Computed values

* W₄Ta₂ZrHfC₈ (P1̄): r2SCAN average volume per atom 11.1 A^3/atom
* VSe₅ (vanadium selenide) (Cmcm): r2SCAN+D3(BJ) average volume per atom 23.7 A^3/atom
* Hg₄CdSe₃S₂ (P1): Stillinger-Weber (force field) average volume per atom 26.8 A^3/atom
* Sc4Ru3Rh (Fmmm): PBEsol average volume per atom 15.9 A^3/atom
* Cs2NaCrF6 (Fm-3m): HSE06 average volume per atom 16.8 A^3/atom [measured: Cs2NaCrF6 (R-3m): volume = 17.06 Å³/atom (diffraction)]
* Cd2HgSSe2 (P3m1): Stillinger-Weber (force field) average volume per atom 26.8 A^3/atom
* In-Ag-Al compound InAg₆Al (P4/mmm): TPSS average volume per atom 17.4 A^3/atom
* Ni-Pd-Sn compound Ni₄PdSn (P1̄): r2SCAN average volume per atom 12.7 A^3/atom
* Ca₃SrSiGe (Pm): HSE06 average volume per atom 29.4 A^3/atom
* Fe-Pd-Pt compound Fe₄PdPt₄ (I4/mmm): r2SCAN average volume per atom 14.2 A^3/atom
* SrVAlS₄ (strontium vanadium aluminum sulfide) (P4/nbm): vdW-DF average volume per atom 25.4 A^3/atom
* Ba-Ni-Au compound Ba₆NiAu (P3̄1c): r2SCAN average volume per atom 51.0 A^3/atom
* Ga₂Al₃NP₄ (Imm2): PBEsol average volume per atom 18.0 A^3/atom
* Rb2TiBrCl5 (I4mm): PBEsol average volume per atom 28.2 A^3/atom
* Ta-Pt compound TaPt₈ (I4/mmm): EAM (force field) average volume per atom 15.4 A^3/atom
* Nb-Pd-Ag compound NbPd₅Ag₂ (Fmmm): r2SCAN average volume per atom 15.7 A^3/atom